According to r2SCAN, Sm2US5 [No. 62] has an average volume per atom of 22.3 Å³/atom.

According to r2SCAN, La2GeTaN5 [No. 36] has an average volume per atom of 13.8 Å³/atom.

According to r²SCAN+rVV10, ordered Cs0.5Rb0.5Li2As [No. 25] has an average volume per atom of 25.6 Å³/atom.

At the r²SCAN+U level, Ba2CeWO6 [No. 2] shows an average volume per atom of 15.8 Å³/atom.

According to r²SCAN+rVV10, TlRhO2 [P21/m] has an average volume per atom of 14.9 Å³/atom.

According to r2SCAN, Ti3Cu3N [No. 227] has an average volume per atom of 12.4 Å³/atom.

According to r²SCAN+rVV10, Rb3PaSb3Se8 [No. 166] has an average volume per atom of 32.5 Å³/atom.

At the r²SCAN+U level, Rb2SrPuO4 [P2/m] shows an average volume per atom of 18.6 Å³/atom.

According to r²SCAN+rVV10, Th(SO4)(TeO3) [No. 14] has an average volume per atom of 13.7 Å³/atom. When Th(SO4)(TeO3) (P21/c) is measured, the volume is 14.48 Å³/atom (293 K, diffraction).

According to r2SCAN, Ca3Ni6IrB2 [No. 166] has an average volume per atom of 13.5 Å³/atom.

According to r2SCAN, La3FeC3 [No. 63] has an average volume per atom of 18.6 Å³/atom.

According to r²SCAN+rVV10, SrMg3Br8 [No. 166] has an average volume per atom of 29.2 Å³/atom.